Mg3ZnSi2O8 (No. 166) by DD-RSH-CAM+SOC → theoretical minimum direct band gap 8.125 eV
InAl4Sb5 (Cm) by PET-OMat-S+D3(BJ) (machine-learned potential) → bulk elastic modulus 51 GPa
MgCu2Ga (No. 123) by HSE06 → DOS near E_F (about ±0.2 eV) 0.233 states/eV per atom, ⟨v_F⟩ 11.82 10⁵ m/s
Y3Ru2In (P4/mmm), -1% biaxial strain in the (110) plane by SevenNet-l3i5 (machine-learned potential) (remark: without LO-TO splitting) → maximum zone-center phonon frequency (no LO-TO splitting) 185 cm^-1
MgZn3SSe3 (No. 156) by r2SCAN → theoretical minimum direct band gap 2.202 eV
TiIr (No. 65), biaxially strained by -1.5% in the (001) plane by HSE06 → DOS near E_F (about ±0.2 eV) 0.359 states/eV per atom, ⟨v_F⟩ 4.047 10⁵ m/s, E_strain 11.97 meV/atom, avg. in-plane stress (+ = tension) -8.775 GPa
LiZrRuP (F-43m) by MN12-SX → theoretical band gap E_g 1.92 eV
rhombohedral LaAlO3 by r2SCAN → lowest optical phonon frequency at Γ (imaginary shown as negative) 33.54 cm^-1, κ_l,avg (300 K) 10.34 W m-1 K-1, lattice thermal conductivity perpendicular to the c axis at 300 K 9.608 W m-1 K-1, lattice thermal conductivity in the c direction at 300 K 11.79 W m-1 K-1, Tr(κ_L)/3 at 300 K with zero isotopic mass variance 10.35 W m-1 K-1 [lab value: thermal conductivity = 0.32 W/(cm K), or 32 W/(m K) (single crystal, substrate at superconducting YBCO bolometer operating temperature), thermal conductivity = 11.5 W/(m K) (295 K, dc heated bar)]
SrMg2As2 (No. 139) by PBEsol (remark: without LO-TO splitting) → maximum zone-center phonon frequency (no LO-TO splitting) 316 cm^-1
Mn3Pt2 (No. 123) by PBEsol (remark: not the ground state; doubtful) → cell parameter a 2.813 Å, c-axis length 17.20 Å, density 13.54 g/cm^3, average nearest-neighbor distance 2.606 Å, shortest center-to-vertex distance in the Pt coordination polyhedron 2.649 Å, d_max from Pt to its first coordination shell 2.813 Å
Cu2CdSiSe2Te2 (C2) by r2SCAN → cell volume per atom 25.1 Å3/atom
ordered Mg0.2Hg0.8S (No. 119) by r2SCAN → cell parameter a 4.165 Å, c-axis length 29.19 Å, density 6.474 g/cm^3, average nearest-neighbor distance 2.532 Å